As measured, unstrained SnCu3 (Cmcm) has a band gap of 0 eV (metallic, no gap). Calculations on Cu3Ti-type SnCu3 (+2.4% axial strain in the [010] direction) with TPSS yield a theoretical energy band gap of 0.00 eV.

Calculations on V3W5 in Im-3m (+2.4% uniaxial strain along [111]) with MACE-MPA-0 (machine-learned potential) yield a V/N of 15.2 A^3/atom.

Calculations on AlInAs2 in #156 with DD-RSH-CAM yield a theoretical energy band gap of 1.27 eV.

With rev-vdW-DF2, we obtain for VRe2S4Se2 in #156 a density of states within about 0.2 eV of the Fermi energy of 0.765 states/eV per atom, a degree of spin polarisation around E_F of -5.89 % and a largest atomic spin magnetic moment of 0.769 μB.

Calculations on Hf4Zn2Sn5 in P2/m with r2SCAN meta-GGA yield a theoretical energy band gap of 0.00 eV.

With HSE06 hybrid DFT, we obtain for Li2Ba2BiSb in Imma (+1% biaxial strain in the (001) plane) an a-axis lattice constant of 7.122 angstrom, a lattice constant b of 7.120 angstrom, a unit-cell parameter c of 15.18 angstrom, a mass density of 5.346 g/cm^3, a mean nearest-neighbor separation of 3.125 angstrom and a shortest Bi–X distance (X in the first shell) of 3.005 angstrom.

Calculations on Ag2CaBaAs2 in #164 (+1.5% axial strain in the [11-20] direction) with BEEF-vdW yield a V/N of 26.1 A^3/atom.

With r2SCAN+rVV10, we obtain for PtS2 in #186 (keeping the PbS2 lattice) a mean nearest-neighbor separation of 2.466 angstrom and a mean distance between the platinum site and the 6 closest atoms of 2.466 angstrom.

Calculations on BiTi in #221 with GGA-PBEsol yield a V/N of 20.9 A^3/atom.

Calculations on Ga3InBP5 in #160 ((11-20)-plane biaxial strain: -2.25%) with HSE06 hybrid DFT (remark: doubtful: the cell may not be fully relaxed) yield an a-axis lattice constant of 3.750 angstrom, a mass density of 4.269 g/cm^3, a mean nearest-neighbor separation of 2.230 angstrom and a lattice strain perpendicular to the (11-20) planes of 1.965 %.

With GGA-PBEsol, we obtain for VAg2NaS3Se in #8 a formation energy from the elements of -0.57 eV per atom.

Calculations on In2AlN2As in P3m1 (+2% biaxial strain in the (0001) plane) with r2SCAN meta-GGA (remark: doubtful) yield a strain-induced change in total energy of 7.901 meV/atom.

Calculations on In2Te2S3 in #12 with TASK yield a theoretical energy band gap of 1.19 eV.

With TASK, we obtain for Sb6SeS5 in #1 (at 0.5 GPa) a density of states within about 0.4 eV of the Fermi energy of 0.062 states/eV per atom.

Calculations on Sr3N2 in C2/m (+3% uniaxial strain along [100], other dimensions held) with HSE06 hybrid DFT yield a theoretical energy band gap of 1.34 eV.

With rev-vdW-DF2, we obtain for CrPdSe4 in #10 a formation energy from the elements of -0.35 eV per atom.

Calculations on PdTa2 in #140 with EAM (force field) yield a V/N of 18.0 A^3/atom.

With HSE06 hybrid DFT, we obtain for MnCu2I4 in #42 a largest atomic spin magnetic moment of 4.505 μB.

Calculations on C5H12O4 in I-4 with HSE06+D3 yield a theoretical lowest direct bandgap of 6.958 eV and a m_h* (harmonic average over directions) of 3.005 m_e.

Calculations on ZnHg2Mg2S5 in #160 with HSE06 hybrid DFT yield a formation energy from the elements of -0.87 eV per atom.

With HSE06 hybrid DFT, we obtain for AlCuPt2 in #65 a density of states within about 0.2 eV of the Fermi energy of 0.213 states/eV per atom, a mean Fermi velocity ⟨v_F⟩ of 10.36 10⁵ m/s, a Voigt–Reuss–Hill shear modulus of 82.46 GPa, a Young's modulus (Voigt–Reuss–Hill average) of 218.3 GPa, a relative energy E_rel (reference: P4/mmm structure) of 42.32 meV/atom and a VRH Poisson's ratio of 0.324.

With GGA-PBEsol, we obtain for Al3GaIn3P7 in #160 ((0001)-plane biaxial strain: -2%) a m_h* (harmonic average over directions) of 0.292 m_e, a strain-induced change in total energy of 9.469 meV/atom and a mean in-plane stress σ_∥ (positive = tensile) of -3.427 GPa.

With PBE+U, we obtain for Cu3Mn4SmO12 in #204 a V/N of 10.3 A^3/atom.

Calculations on As3SeS2Cl3 in #1 (53% unlike-species pairs, P1 ordering) with rev-vdW-DF2 (remark: doubtful: it includes the strain energy of another functional's geometry) yield a formation energy from the elements of -0.46 eV per atom.

With TM, we obtain for Pb5S2SeTe2 in #107 (at 2 GPa) a V/N of 28.8 A^3/atom.

With GGA-PBEsol, we obtain for Ni7Al2 in P-3m1 a mass density of 7.869 g/cm^3, a mean nearest-neighbor separation of 2.401 angstrom, an a-axis lattice constant of 3.949 angstrom, a unit-cell parameter c of 7.263 angstrom and an average first-shell bond length around the Ni site of 2.487 angstrom.

With HSE06 hybrid DFT, we obtain for SnLi2GeSe4 in #8 (keeping the Li2SnGeS4 lattice) a theoretical lowest direct bandgap of 1.663 eV and a m_h* (harmonic average over directions) of 0.267 m_e.

Calculations on InAgZr in #189 with WC (remark: doubtful: it includes the strain energy of another functional's geometry) yield a formation energy from the elements of -0.23 eV per atom.

Calculations on MnCdNa2Cl6 in #146 with vdW-DF-cx (remark: doubtful) yield a m_h* (harmonic average over directions) of 1.526 m_e.

With DFT-LDA, we obtain for C7H8S in #4 ((010)-plane biaxial strain: +3.6%) a CBM effective mass of 1.59 m_e.

With HSE06 hybrid DFT, we obtain for WNb4 in #87 a theoretical energy band gap of 0.00 eV.

With MS2, we obtain for ScSrS2 in #74 (C2/m ordering) (remark: doubtful: it includes the strain energy of another functional's geometry) a relative energy vs. R-3m ordering of 75.24 meV/atom.